ZnMgSc₆O₂ (Fm-3m); HSEsol; volume: 16.7 Å³ per atom
Pd₃MoSi₅ (P3m1); PET-OMat-S (machine-learned potential); volume: 16.4 Å³ per atom
V4RhPt (F-43m); TM; volume: 13.3 Å³ per atom
In4AlN5 (Cm), -0.5% biaxial strain in the (001) plane; r2SCAN meta-GGA; volume: 14.4 Å³ per atom
Zr4TiTaN6 (Amm2), -2% biaxial strain in the (100) plane; r2SCAN meta-GGA; volume: 11.1 Å³ per atom
CoMnGe (P6₃/mmc); SevenNet-l3i5 (machine-learned potential); volume: 12.3 Å³ per atom
triclinic V₂Mg₂O₇, (001)-plane biaxial strain: -3%; HSE06 hybrid DFT; volume: 11.9 Å³ per atom; vs experiment: unstrained V2Mg2O7 (P-1): volume 12.13 Å³/atom (diffraction)
Ga₄RhRu₅Mn₂ (Cm), (010)-plane biaxial strain: +2%; r2SCAN meta-GGA (remark: not the ground state); volume: 13.7 Å³ per atom
beta-CuCNS (P6₃mc), -4.5% strain applied along the [11-20] axis; HSE06 hybrid DFT; volume: 17.6 Å³ per atom; vs experiment: unstrained CuCNS (Pbca): volume 16.53 Å³/atom (diffraction)
Mo₂O₂ICl₇ (P1), pressure: 1 GPa; rev-vdW-DF2; volume: 22.7 Å³ per atom
C₈H₆I₄ (P-1), pressure: 6 GPa; rVV10; volume: 13.4 Å³ per atom
CuMnZr₂ (I4/mmm); MACE-MPA-0 (machine-learned potential); volume: 17.3 Å³ per atom
BNH₂ (P4₃2₁2); HSE06+D3(BJ); volume: 9.4 Å³ per atom; vs experiment: volume 10.14 Å³/atom (diffraction)
BiIn₄S₃ (I4/mmm), pressure: 1.5 GPa; PET-OMAD-S (machine-learned potential); volume: 23.3 Å³ per atom
Si (C2/m), (010)-plane biaxial strain: +2.4%; DFT-LDA; volume: 21.1 Å³ per atom; vs experiment: unstrained Si (Fd-3m): volume 20.02 Å³/atom (diffraction)
Ga₂Ir₂Fe₂TiZr (I-4); r2SCAN meta-GGA; volume: 14.1 Å³ per atom
CSe₂ (C2/c); PET-OMAD-S+D3(BJ) (machine-learned potential); volume: 24.5 Å³ per atom
ScBiO4 (Cmmm), -0.5% biaxial strain in the (010) plane; DFT (PBEsol); volume: 12.8 Å³ per atom
C₅H₄N₂Se₂ (P2₁/m); r²SCAN+D3(BJ)-ATM; volume: 11.9 Å³ per atom
AgAlS2 (P3m1); DFT (PBEsol); volume: 17.9 Å³ per atom; vs experiment: volume 18.14 Å³/atom (diffraction)
GaInSbAs (Pm); PET-MAD-S 1.6 (machine-learned potential); volume: 28.6 Å³ per atom
Ga₂Te₃ (I4₁md); PET-MAD-S 1.6+D3(BJ) (machine-learned potential); volume: 34.2 Å³ per atom
Co₈TiY₃ (R3m); r2SCAN meta-GGA (remark: doubtful); volume: 14.7 Å³ per atom
Bi₈CoZnRh₂ (I4/mmm); HSE06 hybrid DFT; volume: 24.9 Å³ per atom